crystal, space group, system, experiment, theory, remark, computed E_gap [eV]
Se2 W1, -, "ultrathin sheet, two layers, parallel, Se over W", -, HSE06@PBE, "doubtful: the step to a band edge, which was taken from another method's bands, may not hold here", 1.9
Mo1 Se2, -, "ultrathin sheet, two layers, turned 180°, Se over Se", -, LDA (VWN), -, 1.4
WSeS, P3m1, 3 + 3 superlattice, "WSeS (R3m): optical gap = 1.84 eV (film, 1 layer, photoluminescence band centre)", HSE06@PBE, -, 1.3
Se1 Te1 W1, -, "ultrathin sheet, two layers, turned 180°, Se over Te", -, HSE03, -, 1.0
ordered AlSe0.5S0.5, -, "ultrathin sheet, two layers, parallel, Se over S", -, PBE, -, 1.8
Pb1 S1 Se1 Sn1, No. 156, 4 + 4 superlattice, -, PBEsol, -, 0.0
Ag1 Na1 Se1, No. 129, 1 + 1 superlattice, -, HSE06, -, 0.8
WMoCo6, P-6m2, -, -, RPBE, -, 0.0